Calculated properties

Formula  Symmetry  System  measured  Functional  Remark  Cell volume per atom [Å3/atom]
Mo2VTiO6  R3  +3.6% equibiaxial strain in (0001)  -  r²SCAN+D3(BJ)-ATM  doubtful: the cells may be in different spin or electronic states, so their differences needn't come from the stated change  11
FeSi2 (iron disilicide)  Fmmm  -  FeSi2 (P4/mmm): volume = 12.47 Å³/atom (diffraction)  hybrid DFT (HSE06)  -  12
stannite SnHgCu2Se4  I-42m  -  volume = 24.25 Å³/atom (diffraction)  PET-MAD-S 1.6 (machine-learned potential)  -  25
TiZrAs2  P-3m1  -  -  AM05  -  18
AgCuLa2Mg2P4  Cm  -  -  HSE12  -  21
Mo4CrNb3  P4/mmm  -  -  hybrid DFT (HSE06)  -  16
Pt2CuAl  P4mm  -  -  DFT (PBEsol)  -  14
Au2Ag  C2/m  -  -  DFT (r2SCAN)  -  17
CoAsO4  C2/m  -  -  r²SCAN+D3(BJ)  -  10
Cu3KSSe  P3m1  -  -  DFT (LDA)  -  22
Cs3TeO4F  P-43m  -  -  r²SCAN+D4  -  26
zircon-type lutetium orthovanadate  I41/amd  pressurized to 6 GPa  LuVO4 (I41/amd) at ambient pressure: volume = 12.80 Å³/atom (298 K, diffraction)  optB88-vdW  -  12
Zn2Hg3Se5  R3m  -  -  DFT (PBEsol)  -  26
AgScSr2O4  P4/mmm  -  -  DFT (r2SCAN)  -  17
MoNb5  P4/mmm  -  -  vdW-DF2  -  19
Ca5VO6  C2/m  -2% uniaxial strain along [010]  -  DFT (PBEsol)  not the ground state  13
RbHS  Cmcm  -  -  DFT (LDA)  -  23
La2Co2O3S2  I4/mmm  -  -  hybrid DFT (HSE06)  not the ground state  16
Ga2Al2InPAs4  Cm  -  -  DFT (PBEsol)  -  23
SnIn4  C2/m  -  -  rev-vdW-DF2  -  27
Cu2PbSrAs2  P-3m1  -  -  DFT (r2SCAN)  -  22
Eu2O2S  P-3m1  -  -  SevenNet-l3i5 (machine-learned potential)  -  18
Li2NaBrI2  I4/mmm  pressurized to 4 GPa  -  MS1  -  24
Si3Ge  C2/m  -  -  DFT (LDA)  -  20
GaZr2C  R3m  -  -  rMS-RPBEl  -  17
Ag2PdNiO4  P2/m  +1% equibiaxial strain in (001)  -  DFT (PBEsol)  -  12
rhombohedral germanium monotelluride  -  -  GeTe (Fm-3m): volume = 27.27 Å³/atom (diffraction)  mBEEF  -  26
Zn2TiSi  P4/mmm  -1% equibiaxial strain in (001)  -  rSCAN  -  14
Sb2S  P4/nmm  -  -  rVV10  -  27
SnTa2  I4/mmm  -  -  hybrid DFT (HSE06)  -  19
SnInF5  Immm  -0.75% equibiaxial strain in (001)  -  SevenNet-0 (machine-learned potential)  -  21
Al3GaN4  C2/m  pressurized to 8 GPa  -  DFT (PBEsol)  -  8